Computed values

HfZr₃Se₈ [P3̄m1, no. 164], (0001)-plane biaxial strain: +1.5% by LDA → volume 24.0 Å³/atom
TaNb₂WC₂ [P3m1, no. 156], P3m1 ordering, 40% unlike pairs by MS2 → density of states within about 0.4 eV of the Fermi level 0.346 states/eV per atom
CoNi₄Si₁₀ [R3̄m, no. 166], +2% axial strain in the [0001] direction by GFN1-xTB (tight binding) → volume 14.7 Å³/atom
Ti₂MoAlC₂ [P6₃mc, no. 186], at 5 GPa by PET-OMAD-S (machine-learned potential) → volume 11.8 Å³/atom
In₄P₃N [P4̄3m, no. 215], (001)-plane biaxial strain: +1.6% by PBE → volume 23.8 Å³/atom
BaPt₂ [Fd3̄m, no. 227] by LDA → density of states within about 0.2 eV of the Fermi level 0.542 states/eV per atom
Ga₂AlP₃ [P3m1, no. 156], (0001) plane strained biaxially by +2%, remaining dimensions unchanged by PBEsol → mean distance to the nearest neighbour 2.377 Å, shortest distance from P to its first shell of neighbours 2.370 Å, longest distance from P to its first shell of neighbours 2.396 Å
Nb₂AsP [Imm2, no. 44], -1% axial strain in the [100] direction by PBE → volume 16.8 Å³/atom
wurtzite InAs [P63mc] by SCAN → energy relative to the zinc blende structure 9.13 meV/atom
Sb₈Te₃Se₉ [Pm, no. 6], +0.5% axial strain in the [010] direction by PBE+D3(BJ) → volume 27.7 Å³/atom
YSc₂Ga₃N₆ [Cm, no. 8] by PET-OMat-S (machine-learned potential) (remark: without LO-TO splitting) → highest zone-center phonon frequency 652 cm-1
CoNbSi₂ [Pmmm, no. 47] by optB86b-vdW → density of states within about 0.2 eV of the Fermi level 0.760 states/eV per atom, mean Fermi velocity 3.038 10⁵ m/s
GeSSe, nanosheet, fixed TiSSe cell by PBEsol → theoretical band gap 0.00 eV
SnSi₃ [P4̄m2, no. 115], fixed GeSi₃ cell by LDA (remark: without LO-TO splitting) → highest zone-center phonon frequency 537 cm-1
Ta₂O₅ [Cmmm, no. 65], (100)-plane biaxial strain: -2% by PET-OMAD-S (machine-learned potential) → volume 13.4 Å³/atom; vs experimental value: unstrained Ta2O5 (Pmmm): volume 12.73 Å³/atom (diffraction)
In₄Cl₃Br [P4/mmm, no. 123], at 4.5 GPa by PBEsol (remark: doubtful: the gap is so narrow that the bands may be inverted) → mean electron effective mass 0.06 m_e
LaYLu2O6 [Pm] by revTPSS (remark: doubtful) → hole mass (harmonic mean over directions) 0.982 m_e
IrPtSi₂ [Pmn2₁, no. 31] by RPBE → theoretical band gap 0.00 eV
Janus SnSSe [P3m1, no. 156], (0001)-plane biaxial strain: +2.4% by PBE+D3(BJ) (remark: without LO-TO splitting) → highest zone-center phonon frequency 289 cm-1
CoF₂ [P4₂/mnm, no. 136] by PBE+U → volume 12.1 Å³/atom; vs experimental value: volume 11.68 Å³/atom (diffraction)
Na₃AuO [Pm3̄m, no. 221] by PBE → formation energy -0.82 eV/atom
WSi₂ [Fm3̄m, no. 225] by PBE → formation energy 0.53 eV/atom; vs experimental value: WSi2 (I4/mmm): formation enthalpy -91.8 kJ/mol
rock-salt SnSe by LDA → volume 25.5 Å³/atom; vs experimental value: volume 27.27 Å³/atom (diffraction)
GeSb2STe3, sheet, +0.8% uniaxial strain along a shortest lattice vector by PBEsol (remark: doubtful) → electron affinity 4.31 eV